BaGaSiH (P3m1): theory against experiment

Lattice constant a: calculated: GGA-PBEsol 4.249 Å | measured: 4.301 Å (diffraction); 4.293 Å (powder, diffraction)
Volume: calculated: LDA 19.39 Å³/atom; r2SCAN+D3 20.38 Å³/atom; GGA-PBE 20.96 Å³/atom; HSE 20.7 Å³/atom; PET-OMAD-S (machine-learned potential) 20 Å³/atom; LAK 21.62 Å³/atom; GGA-PBEsol 19.89 Å³/atom; PBEsol+D3 19.68 Å³/atom; r²SCAN 20.76 Å³/atom; r2SCAN+rVV10 20.46 Å³/atom | measured: 21.11 Å³/atom (diffraction)
Lattice constant c: calculated: GGA-PBEsol 5.088 Å | measured: 5.27 Å (diffraction); 5.186 Å (powder, diffraction)